DFT results

Within DFT-PBE, Cr3Al2B in P4132 is found to have a volume of 11.7 Å³ per atom. AgAuO in Cmme was studied in DFT-r2SCAN, where its hole mass (harmonic mean over directions) equals 0.393 m_e. Within PW91, Sb2RuAlO6 in C2/m is found to have a theoretical band gap of 0.00 eV. HfSnO4 in Cmmm (biaxially strained by -1% in the (001) plane) was studied in DFT-PBE, where its energy relative to the unstrained cell equals 2.851 meV/atom and its mean in-plane stress, positive in tension equals -3.382 GPa. Within DFT-PBEsol, MnIrAl2 in P4/mmm (with the lattice vectors of MnNiAl2) is found to have a mean distance to the nearest neighbour of 2.488 Å and a mean distance from the Ir site to its 8 nearest neighbours of 2.488 Å. Measurements on unstrained SiO2 (P3221) find a volume of 13.03 Å³/atom (diffraction). Within DFT-PBEsol, α-quartz silica (biaxially strained by +1% in the (0001) plane) is found to have a volume of 13.1 Å³ per atom. zinc-blende GaBi in F-43m (-1.6% uniaxial strain along [001]) was studied in DFT-PBEsol, where its energy relative to the unstrained cell equals 0.874 meV/atom and its uniaxial stress, positive in tension equals -0.568 GPa. Within RPBE, strontium hafnate in R3m is found to have a volume of 14.7 Å³ per atom. AgAuNi2O4 in P63/mmc was studied in PBE+U, where its largest spin moment on one atom equals 1.570 μB. CsGeI3 in R3m was studied in DFT-r2SCAN, where its hole mass (harmonic mean over directions) equals 0.155 m_e. As measured, SiC (P63mc) has a volume of 10.34 Å³/atom (diffraction). Within PBEsol+D3(BJ), 2H-silicon carbide in P63mc is found to have a volume of 10.2 Å³ per atom. Ni3Al5 in P4/mmm (+1% biaxial strain in the (001) plane) was studied in DFT-PBEsol, where its strain normal to the (001) plane equals -1.553 %. In the lab, Sr2TiO4 (I4/mmm) shows a density of 4.7 g/cm³ and a = 3.88, c = 12.6 Å (K2NiF4 type, X-ray diffraction). layered perovskite strontium orthotitanate was studied in DFT (LDA), where its density equals 5.217 g/cm³, its mean distance to the nearest neighbour equals 2.080 Å, its lattice constant a equals 3.839 Å, its lattice constant c equals 12.40 Å and its mean distance from the Sr site to its 9 nearest neighbours equals 2.649 Å. TbFe6Ge4 in P-6m2 was studied in DFT-PBE, where its lattice constant a equals 6.883 Å and its lattice constant c equals 3.840 Å. lithium aluminum telluride in R-3m was studied in optB88-vdW (remark: without LO-TO splitting), where its highest zone-center phonon equals 335 cm⁻¹. HfZrS2Se2 in P3m1 (ε_biax = +2.4% in the (0001) plane, all other strains zero) was studied in GLLB-SC, where its hole mass (harmonic mean over directions) equals 0.681 m_e. Within SCAN, RuCo2PdSi8 in P4/mmm is found to have a theoretical band gap of 0.00 eV. Within WC, Y2Se2Te in I-4m2 (at 6 GPa) is found to have a theoretical band gap of 0.19 eV. AgIn2Sn2 in I4/mmm (+2% strain along the [110] axis, no transverse cell relaxation) was studied in DFT-PBEsol, where its mean distance to the nearest neighbour equals 3.124 Å, its shortest distance from In to its first shell of neighbours equals 3.277 Å and its longest distance from In to its first shell of neighbours equals 3.422 Å. CdGe2SiTe5 in P3m1 (biaxially strained by -0.8% in the (0001) plane) was studied in DFT (LDA), where its theoretical band gap equals 0.00 eV. Within PBEsol+D3(BJ), CsPbCl2Br in P4/mmm is found to have a volume of 36.0 Å³ per atom. ScMg2Se3F in P-6m2 (biaxially strained by -1.5% in the (0001) plane) was studied in WC, where its theoretical smallest direct gap equals 1.479 eV. Within DFT-r2SCAN, Ge2HfN4 in Pm is found to have a mean distance from the Hf site to its 4 nearest neighbours of 2.014 Å. Measurements on unstrained Cu3NbSe4 (P-43m) find a band gap of 2.14 eV (powder, optical absorption). copper niobium selenide in P-43m (with the lattice vectors of Cu3NbS4) was studied in DFT-HSE06, where its theoretical band gap equals 2.05 eV. Within DFT-PBEsol, a 2D sheet of Mg3CuCl8 (biaxially strained in plane by +0.8%) is found to have a work function of 7.11 eV. SnSi4C5 in R3m (biaxially strained by +4.5% in the (0001) plane) was studied in DFT-PBE, where its volume equals 12.6 Å³ per atom. Within DFT-PBE, Si5GeN8 in Pm is found to have an electron effective mass of 0.46 electron masses. Fe3Pt3PdNi5 in Pm (+0.5% axial strain in the [100] direction) was studied in DFT-PBE, where its magnetic moment equals 1.18 μB per atom. When AgInW2O8 (P2/c) is measured, the volume is 12.95 Å³/atom (diffraction). Within PBE+U, silver indium tungstate in P2 is found to have a volume of 13.0 Å³ per atom. Within PET-OMat-S (machine-learned potential), Hf2Ti3N5 in R-3m (biaxially strained by +1% in the (0001) plane) is found to have a volume of 10.6 Å³ per atom. Within AM05, FePt3 in P4/mmm is found to have a theoretical band gap of 0.00 eV. SiGe in Pmma (+3.6% strain along the [001] axis, no transverse cell relaxation) was studied in PET-MAD-S 1.6 (machine-learned potential), where its lowest optical phonon at the zone centre (negative if imaginary) equals 117.3 cm⁻¹.